DFT results

Within r2SCAN+D3(BJ), Sn2SSe3 (P-6m2) is found to have an average volume per atom of 24.5 Å³ per atom.
lanthanum scandium aluminum oxide (La2ScAlO6) (P4/mmm) was studied in DFT-PBEsol, where its average volume per atom equals 11.8 Å³ per atom.
Within DFT (LDA), aluminum antimonide (AlSb) (Cmcm) is found to have a near-Fermi-level density of states (DOS, window half-width ≈ 0.2 eV) of 0.397 states/eV per atom.
Within r2SCAN+rVV10, PdSeS (Pca21) (remark: doubtful: the gap is so narrow that the bands may be crossed or inverted) is found to have a theoretical direct band gap of 0.621 eV. When PdSeS (alloy, Pbca) is measured, the band gap is 0.65 eV.
the Co-Ni-In compound Co2NiIn (I4/mmm) was studied in DFT-PBE, where its average volume per atom equals 13.2 Å³ per atom.
Na2Zn2CSe (P4mm) ([110] axis strained uniaxially by +1.5%) was studied in DFT-PBEsol, where its energy relative to the unstrained structure equals 0.945 meV/atom and its applied uniaxial stress (σ > 0 for tension) equals 1.190 GPa.
Within DFT-PBEsol, SrAl2HfO6 (R32) (at 12 GPa) is found to have a unit-cell parameter a of 5.168 Å, a unit-cell parameter c of 12.42 Å, a calculated density of 7.215 g/cc and an average nearest-neighbor distance ⟨dNN⟩ of 1.920 Å.
Within DFT-PBE, perovskite SrVO3 (P = 12 GPa) is found to have a near-Fermi-level density of states (DOS, window half-width ≈ 0.2 eV) of 0.310 states/eV per atom and a near-EF spin polarization of 14.29 %.
Within DFT-PBEsol, indium yttrium aluminum nitride (InY2AlN4) (P3m1) ((0001) in-plane biaxial strain of +1%) is found to have an electron effective mass of 0.16 m₀.
Within DFT-PBEsol, cesium copper oxide (CsCuO2) (Cmcm) is found to have a lowest optical phonon frequency at Γ (imaginary shown as negative) of 54.76 cm-1.
the W-Nb compound WNb2 (P-3m1) was studied in PET-OMAD-S (machine-learned potential) (remark: without LO-TO splitting), where its highest optical phonon frequency at Γ equals 190 cm-1.
Within DFT-PBEsol, tantalum palladium germanide (TaPdGe) (P-62m) is found to have a near-Fermi-level density of states (DOS, window half-width ≈ 0.2 eV) of 0.818 states/eV per atom.
Within MACE-MPA-0 (machine-learned potential), HfVN2 (P4/mmm) is found to have a bulk modulus K of 239 GPa.
manganese cobalt phosphide (MnCoP) (P-62m) ((0001) in-plane biaxial strain of +2.4%) was studied in WC, where its near-Fermi-level density of states (DOS, window half-width ≈ 0.2 eV) equals 0.543 states/eV per atom, its near-EF spin polarization equals -52.48 % and its highest spin magnetic moment among all atomic sites equals 2.749 μB.
PbSnTe2 (P4/mmm) was studied in DFT-PBEsol, where its average volume per atom equals 32.3 Å³ per atom.
Within DFT (LDA), CdIn2Se2Te2 (C2) (-1.5% uniaxial strain along [100]) is found to have a hole effective mass (harmonic mean over directions) of 0.117 m₀, an energy relative to the unstrained structure of 1.338 meV/atom and an applied uniaxial stress (σ > 0 for tension) of -0.925 GPa.
Within DFT-PBEsol, alpha-VSO5 (P4/n) (spins alternating (100) planes) is found to have a net spin moment of 0.00 μB/atom.
the Pd-Ni-Sn compound PdNiSn2 (P-3m1) was studied in SevenNet-0 (machine-learned potential), where its lowest optical phonon frequency at Γ (imaginary shown as negative) equals 93.14 cm-1.
TlGa2P3 (I-4m2) was studied in PBEsol+D3(BJ) (remark: doubtful: it includes the strain energy of another functional's geometry), where its formation energy from the elements equals -0.11 eV per atom.
Cs2BrI (P4/mmm) was studied in DFT-PBEsol, where its single-crystal elastic constant C33 equals 26.65 GPa and its single-crystal elastic constant C44 equals 2.49 GPa.
Within PBE+D3(BJ), 1T-SnSe2 (P-3m1) (+0.5% uniaxial strain along [11-20]) is found to have a lowest optical phonon frequency at Γ (imaginary shown as negative) of 123.4 cm-1.
Within DFT (LDA), BaPb3 (R-3m) (-2% uniaxial strain along [0001]) is found to have a unit-cell parameter a of 7.230 Å, a unit-cell parameter c of 24.69 Å, a calculated density of 10.15 g/cc, an average nearest-neighbor distance ⟨dNN⟩ of 3.319 Å, a shortest bond length from Ba to its first coordination sphere of 3.518 Å and a d_max from Ba to its first coordination shell of 3.627 Å. When unstrained BaPb3 (Mg3In type, R-3m) is measured, the density is 9.62 g/cm³ (single crystal, X-ray density, single-crystal X-ray diffraction). When unstrained BaPb3 (hR9, R-3m) is measured, a = 7.287, c = 25.77 Å.
Within PBE+D3(BJ), tungsten molybdenum selenide (WMoSe4) (P-6m2) ((0001) in-plane biaxial strain of +3%) (remark: without LO-TO splitting) is found to have a highest optical phonon frequency at Γ of 339 cm-1.
anatase HfO2 (I41/amd) ((001) in-plane biaxial strain of -1%) was studied in HSE06@PBE, where its theoretical bandgap equals 6.43 eV. In the lab, unstrained HfO2 (monoclinic, P21/c) shows a band gap of 5.7 eV.